DFT results

| Formula | Symmetry | Case | Functional | Theoretical band gap [eV] | experiment |
|---|---|---|---|---|---|
| bismuth indate | R3c | - | DFT (r2SCAN) | 3.54 | - |
| BaNi2As2 | I4/mmm | keeping the BaRu2As2 lattice | HISS | 0.00 | unstrained BaNi2As2 (I4/mmm): band gap 0 eV (metallic, no gap) |
| RbCdAlBr6 | P312 | - | hybrid DFT (HSE06) | 4.49 | - |
| Ag2ScF5 | Immm | at 3 GPa | HSE12s | 3.85 | - |
| MgLa2SnO6 | R-3 | +2.4% axial strain in the [0001] direction | hybrid DFT (HSE06) | 5.94 | - |
| Fe7Al2 | P-3m1 | +2.4% biaxial strain in the (0001) plane | HSE12s | 0.00 | - |
| MgBiS2I | C2/m | - | r2SCANh | 2.56 | - |
| Cs2MgSnTe4 | I-42m | - | DD-r2SCANH | 2.43 | - |
| Ca2Au2SeTeF2 | P4mm | - | HISS | 1.33 | - |
| RuSi | Pnma | on the lattice of PtSi | HISS | 0.00 | unstrained RuSi (P213): band gap 0.31 eV (activated resistivity) |
| GaB2As3 | I-4m2 | - | SCAN0 | 1.99 | - |
| Mg2ZnN2 | I4/mmm | -1.2% (100) biaxial strain | TASK | 0.81 | - |